First-principles data

ordered ZrS0.25Se1.5Te0.25 (P3m1), (0001) biaxial strain, ε = +0.5% by PBE+D3(BJ) => atomic volume 25 Å3/atom
ordered Ba0.5Ca0.5TiO3 (P4/mmm) by GGA-PBEsol => B_0 182 GPa
Fe3Mn2Ni5 (P2/m), (001) biaxial strain, ε = +1.5% by GGA-PBE => magnetic moment 1.8 μB/atom
Co9Mg2Tb (P6_3/mmc) by GGA-PBE => a-axis lattice constant 4.892 Å, lattice parameter c 15.65 Å
CuAu-ordered GaSb0.5As0.5 (P-4m2) by GGA-PBEsol => a-axis lattice constant 4.167 Å, lattice parameter c 5.889 Å, mass per unit volume 5.458 g/cm3, average nearest-neighbor distance 2.523 Å
Cd2MgSe6Zn3 (P31m), -1.2% [1-100] uniaxial strain by PBE+U => average electron effective mass 0.13 m_e
cubic GaMn3 (Fm-3m), ferromagnetic by LDA => electronic density of states near the Fermi level (within about 0.4 eV) 1.684 states/eV per atom, highest spin moment of any atom 0.000 Bohr magnetons; vs observed: GaMn3 (I4/mmm): ordered moment = 3 μB (powder, for Mn, neutron diffraction)
BiFe2O6Ti (R3), 1.5 GPa by LDA (remark: not the ground state) => calculated E_gap 0.0 eV
Nb2O5 (Pmmn), (010) in-plane biaxial strain of +2.25%, no out-of-plane cell relaxation by LDA => average electron effective mass 0.62 m_e; vs observed: Nb2O5 (α): electron mass = 4 m_e (oxygen-deficient, n-type, Seebeck effect)
Co2FeMoO6 (R3) by PBE+U => ΔH_f -1.6 eV per atom
ordered Ge1.5Si1.5N4 (Pm) by GGA-PBEsol => a-axis lattice constant 7.822 Å, length of lattice vector b 2.996 Å, lattice parameter c 7.847 Å, mass per unit volume 4.313 g/cm3, average nearest-neighbor distance 1.770 Å, β (conventional cell) 119.9 deg
VFe3N (Pm-3m) by GGA-PBEsol (remark: doubtful) => magnetic moment 0.3 μB/atom
ordered Sn0.1Si0.4Ge0.5 (I-4), -0.8% [001] uniaxial strain by r²SCAN => atomic volume 22 Å3/atom
hexagonal diamond Si (P6_3/mmc) by GW (G0W0 from LDA) => calculated E_g (direct) 1.607 eV; vs observed: Si (Fd-3m): smallest direct gap = 3.48 eV
tetragonal O3PbTi (P4mm), (110) in-plane biaxial strain of -3.6%, no out-of-plane cell relaxation by PET-MAD-S 1.6 (machine-learned potential) (remark: doubtful: it relaxed to a cell whose proportions differ from the given one's by over 8%) => E_strain 24.86 meV per atom, average in-plane normal stress (+ tensile, − compressive) -9.351 GPa
CdCl2 (R-3m), (0001) biaxial strain, ε = +3% by GLLB-SC (remark: doubtful) => hole eff. mass (directional harmonic avg.) 1.585 m_e